Formula  Symmetry  Case  Functional  Remark  Heat of formation [eV atom⁻¹]  experiment
La5RuTe4  I4/m  -  PET-OMAD-S (machine-learned potential)  -  -1.2  -
Ba3NiRu2Ir3Sb4As2  C2  -  r2SCAN meta-GGA  -  -0.6  -
Sc4Cu2ZnAl  R-3m  -  PET-MAD-S 1.6 (machine-learned potential)  -  -0.4  -
SnPbO3  R-3  -  rVV10  doubtful: it relaxed to a cell whose proportions differ from the given one's by over 8%  -1.6  -
ordered K1.25Li0.75O  P-43m  -  LAK  doubtful: it includes the strain energy of another functional's geometry  -1.2  -
Cd2SnS2Se  P3m1  -  PET-OMat-S (machine-learned potential)  -  -0.5  -
Co4Pd2PtMn2  C2/m  -  HSE06 hybrid DFT  doubtful: it includes the strain energy of another functional's geometry  -0.2  -
Ti2SiAsTe2  P-4m2  two-dimensional structure, 1 layer  r2SCAN+D3(BJ)  -  -0.7  -
AuGa  Pnma  -  PET-MAD-S 1.6 (machine-learned potential)  -  -0.2  -
FeRhSe2  P-4m2  -  rVV10  -  -0.2  -
Mg5LaAg4  P4/mmm  -  HSE06 hybrid DFT  doubtful: it includes the strain energy of another functional's geometry  -0.2  -
Ag2Al2Se3S  C2  -  HSE06 hybrid DFT  -  -0.8  -
Mg2Y  I41/amd  -  DFT-LDA  doubtful: it includes the strain energy of another functional's geometry  0.0  Mg2Y (P63/mmc): formation enthalpy -42.61 kJ/mol (calorimetry)
Mg3RhAl3Si2  P-62m  -  PET-MAD-S 1.6 (machine-learned potential)  -  -0.4  -
SnGe3S2Se2  R3m  -  PET-OMat-S (machine-learned potential)  -  -0.3  -
MoReS4  Pm  two-dimensional structure, 1 layer  r2SCAN+D3(BJ)  -  -0.7  -